Computed values

We ran HSE06 on a neutral antimony-site vacancy (next to 4 Ga) in Ga2Al3Sb5 [I-4m2] (supercell of 30 atoms) and found that its calculated width of the largest electronic gap close to E_F is 0.343 eV and its calculated occupied-unoccupied gap is 0.000 eV.

We ran r2SCAN+D4 on a sheet of BiIn2SbTe6 [Pm] (2 layers) (remark: doubtful) and found that its ionization energy is 4.80 eV.

We ran r2SCAN+rVV10 on a neutral iron antisite on the tantalum site in Ta4FeP [P4/mcc] (supercell of 24 atoms) and found that its electronic density of states near the Fermi level (within about 0.4 eV) is 0.719 states/eV per atom, its DOS spin polarization near E_F is 0.49 %, its total spin moment per cell is 1.205 μB and its largest local magnetic moment (spin contribution) is 2.794 μB.

We ran r2SCAN on the neutral hydrogen interstitial in Sc2In2AlN5 [R-3m] (supercell of 40 atoms) and found that its max. displacement of host atoms is 0.222 Å.

When a (11-20) slab of AlB3P2As2 [P3m1] (5.1 Å slab) is calculated with r2SCAN, the surface formation energy is 0.84 J m⁻².

We ran PET-OMAD-S (machine-learned potential) on a (100) slab of Ti4MoIr3 [I4/mmm] (6.6 Å slab) and found that its surface formation energy is 2.45 J m⁻².

We ran r2SCAN on Sr3Ga3N5 [P-1] and found that its a-axis lattice constant is 5.932 Å, its lattice constant b is 7.212 Å and its lattice parameter c is 8.684 Å.

When the neutral hydrogen interstitial in La5Zn3 [P4/mmm] (supercell of 32 atoms) is calculated with r2SCAN, the electronic density of states near the Fermi level (within about 0.4 eV) is 0.983 states/eV per atom.

When vanadium substituting for titanium in Ti2In3 [P4/m] (substitution level 1/12) is calculated with MACE-MPA-0 (machine-learned potential), the substitution energy E_sub is 0.95 eV.

We ran r2SCAN+D3(BJ) on selenium substituting for oxygen in SrBi2O6 [P-31m] (substitution level 1/18) and found that its substitution energy E_sub is 2.34 eV.

We ran MS-B86bl on gold substituting for tin in Ca2SnO4 [Pbam] (substitution level 1/4) (remark: doubtful: it includes the strain energy of another functional's geometry) and found that its substitution energy E_sub is 5.36 eV.

We ran PBEsol on a (110) slab of In2SeS [Pmn2_1] (11.4 Å slab) and found that its surface formation energy is 0.30 J m⁻².

When BaAu5 [P6/mmm] is calculated with SevenNet-l3i5 (machine-learned potential), the volume per atom is 23.6 Å3/atom. Experiment gives it a volume of 21.23 Å³/atom (diffraction).

When an isolated sheet of Nb3VTe8 [R-3m] (1L) is calculated with HSE06+D3(BJ) (remark: not the ground state; doubtful), the vacuum work function is 4.87 eV.

When cobalt substituting for tantalum in rhombohedral double perovskite Ba2BiTaO6 (substitution level 1/4) is calculated with PBEsol (remark: doubtful: the moment doesn't fit the electron count, so bands are partly filled on this k-mesh), the total spin moment per cell is 1.761 μB and the largest local magnetic moment (spin contribution) is 1.561 μB.

We ran PBEsol on a (110) slab of Pd2B [Pnnm] (3.5 Å slab) and found that its electronic density of states near the Fermi level (within about 0.2 eV) is 0.461 states/eV per atom.